First-principles data

Formula, Space group, Case, Theory, Work function [eV], experimental value
Sm2Co15Ga2, "R-3m, No. 166", (01-12) face, r²SCAN, 3.8, -
CeB6, Pm-3m, (110) surface, r²SCAN, 3.5, "work function = 2.64 eV (single crystal, (110) face, thermionic emission)"